Computed values

Crystal & Space group & System & Theory & Volume [Å³ per atom] & observed \\
\hline
InAlFe3Si3 & No. 2 & +2% biaxial strain parallel to (001) & MACE-MPA-0 (machine-learned potential) & 13.3 & - \\
Cd4Hg3S6Se & R3m & - & GGA-PBEsol & 25.6 & - \\
Sn6SiO8 & No. 216 & - & HSE & 18.6 & Sn6SiO8 (P63mc): volume = 18.77 Å³/atom (diffraction) \\
ordered In0.25Ga0.75N & No. 25 & - & GFN1-xTB (tight binding) & 13.8 & - \\